When NaNiO3 (P2/m) is calculated with r2SCAN+U, the density is 3.39 g/cm^3 and the Fermi-level density of states is 0.429 per eV per atom.

When Br6Cs2InRb (Fm-3m) is calculated with DFT-r2SCAN, the ion-clamped dielectric constant (r²SCAN) is 2.86.

We ran DFT-r2SCAN on cubic CdO2 and found that its ΔEf is -0.67 eV/atom.

We ran DFT-r2SCAN on AlNiTi (P-62m) and found that its ΔEf is -0.58 eV/atom.

We ran DFT-PBE on Au2BeFe (P4mm) and found that its largest atomic magnetic moment is 2.32 Bohr magnetons and its Fermi-level spin polarization magnitude is 18 %.

When GeKPt4 (Cmcm) is calculated with DFT-r2SCAN, the density is 12.39 g/cm^3, the atomization energy per atom is 4.91 eV/atom and the Fermi-level density of states is 0.60 per eV per atom.

We ran DFT-r2SCAN on Gd2Pd2Sn (P4/mbm) and found that its net magnetic moment μ is 0.00 μB per atom.

When FeNa2O8S2 (C2/c) is calculated with DFT-r2SCAN, the largest atomic magnetic moment is 3.46 Bohr magnetons, the μ_0M_s is 0.00 T and the ferromagnetic stabilization energy relative to the lowest competing magnetic order is -5 meV per magnetic atom.

When LuNS2Si (P2_1) is calculated with DFT-HSE06, the computed direct gap Eg^dir is 1.64 eV and the density is 5.29 g/cm^3.

We ran DFT-r2SCAN on SrLaCuCrO5 (C2/m) and found that its largest atomic magnetic moment is 2.26 Bohr magnetons, its μ_0M_s is 0.00 T and its ferromagnetic stabilization energy relative to the lowest competing magnetic order is -83 meV per magnetic atom.

We ran r2SCAN+U on CuF6NaNi (P4_2nm) and found that its ΔEf is -2.21 eV/atom.

We ran HSEsol on LaNaS2 (R-3m) and found that its computed band gap is 3.29 eV.

When I5Li2Rb3 (Imm2) is calculated with r2SCAN+rVV10, the net magnetic moment μ is 0.00 μB per atom.

We ran DFT-r2SCAN on CsCuO (I4/mmm) and found that its ΔEf is -1.07 eV/atom.

We ran DFT-HSE06 on Cs2GeI4Br2 (Imm2) and found that its computed direct gap Eg^dir is 0.42 eV.

When Ag2BaNaTe4 (I4mm) is calculated with r2SCAN+rVV10, the volume is 29.0 Å³ per atom.

We ran r2SCAN+rVV10 on Cl3ORe (P4_2/mnm) and found that its ΔEf is -1.15 eV/atom.

When CrF4Na (P2_1/c) is calculated with r2SCAN+U, the largest atomic magnetic moment is 2.36 Bohr magnetons, the μ_0M_s is 0.00 T and the ferromagnetic stabilization energy relative to the lowest competing magnetic order is -4 meV per magnetic atom.

We ran r2SCAN+rVV10 on HgB2O3F2 (C2) and found that its volume is 9.4 Å³ per atom.

When Mg2N3Nb (C2/c) is calculated with DFT-r2SCAN, the density is 4.14 g/cm^3 and the atomization energy per atom is 5.28 eV/atom.

We ran DFT-r2SCAN on B2La3Ni7 (R-3m) and found that its density is 8.31 g/cm^3, its decomposition energy (negative if stable) is 43 meV per atom, its atomization energy per atom is 5.09 eV/atom and its Fermi-level density of states is 0.69 per eV per atom.

When Cs2F9SbTl4 (P1) is calculated with an optimally tuned hybrid with spin-orbit coupling, the computed band gap is 5.31 eV.

When Ga2Ru (Fddd) is calculated with DFT-r2SCAN, the ΔEf is -0.44 eV/atom. In experiments on Ga2Ru (Fddd), the formation enthalpy is -123 kJ/mol (give or take 0.017, by direct synthesis calorimetry).

We ran DFT-r2SCAN on As5Ni3Te (Pmn2_1) and found that its net magnetic moment μ is 0.00 μB per atom.

When CsLaS4Si (P2_12_12_1) is calculated with HSEsol, the ΔEf is -1.68 eV/atom.

When Mn5Co2Ga (Pmn21) is calculated with DFT-r2SCAN, the volume is 13.0 Å³ per atom.

We ran r2SCAN+rVV10 on O5PbTh2 (C2/m) and found that its density is 9.64 g/cm^3, its decomposition energy (negative if stable) is 87 meV per atom and its atomization energy per atom is 7.17 eV/atom.

When Se (C2/m) is calculated with DFT-PBE, the ΔEf is 0.06 eV/atom. As measured, Se (amorphous, vitreous) has a formation enthalpy of 5 kJ/mol (298 K).

We ran r2SCAN+U on MoO6SnSr2 (P2_1/c) (remark: the magnetic order is undecided) and found that its largest atomic magnetic moment is 1.11 Bohr magnetons, its μ_0M_s is 0.18 T and its ferromagnetic stabilization energy relative to the lowest competing magnetic order is 0.0 meV per magnetic atom.

When LiTmAu2 (Fm-3m) is calculated with DFT-PBE (remark: 4f moments left out), the net magnetic moment μ is 0.00 μB per atom.

When BiMg7 (P-6m2) is calculated with DFT-PBE, the ΔEf is -0.04 eV/atom.

When HS4ScSi (Cm) is calculated with r2SCAN+rVV10, the net magnetic moment μ is 0.00 μB per atom.